DFT results

## MoRu (R-3m), at the lattice parameters of RuRh
PBEsol results
phonon-limited resistivity at 300 K: 10.6 μΩ cm

## Al2GaN3 (I4/mmm), +3% [100] uniaxial strain
PBEsol results
remark: doubtful
lattice thermal conductivity along the c axis at 300 K: 15.26 W/(m K)

## CuAgAl2S4 (I-4)
LDA results
bulk modulus: 90 GPa

## KLiTe (P4/nmm), +1% uniaxial strain along [001]
HSE06 results
calculated band gap: 3.22 eV

## ceria (CeO2) (Fm-3m), -1% [111] uniaxial strain
WC results
calculated band gap: 1.96 eV
experimental value: unstrained CeO2 (Fm-3m): band gap = 3.2 eV (bulk)

## BP (P-6m2)
rev-vdW-DF2 results
shear modulus (Hill average): 46.32 GPa
Young's modulus (Hill average): 113.8 GPa
elastic constant C11: 402.0 GPa
elastic constant C12: 109.1 GPa
elastic constant C13: -1.17 GPa
experimental value: BP (F-43m): shear modulus = 136 GPa, Young's modulus = 362 GPa (polycrystal, nanoindentation)

## VZrC2 (P4/mmm)
PET-OMat-S (machine-learned potential) results
bulk modulus: 237 GPa

## SrSb (P-62m)
PBEsol results
density: 4.832 g/cm³